First-principles data

- iron palladium (FePd) (I41/amd), (001) in-plane biaxial strain of +1%, no out-of-plane cell relaxation: r2SCAN magnetic moment per atom 1.77 Bohr magnetons per atom [experimental value: unstrained Fe0.5Pd0.5 (alloy, Fm-3m): saturation moment per atom 1.586 μB]
- Co4Zn (I4/m), external pressure of 4 GPa: PBEsol magnetic moment per atom 1.17 Bohr magnetons per atom
- Mn2CoRu3Sn2 (Fmmm): PBEsol magnetic moment per atom 0.90 Bohr magnetons per atom
- CoNi3 (R-3m), +2.4% biaxial strain in the (0001) plane: PBEsol magnetic moment per atom 0.90 Bohr magnetons per atom [experimental value: unstrained Co0.25Ni0.75 (alloy, Fm-3m): saturation moment per atom 0.89 μB]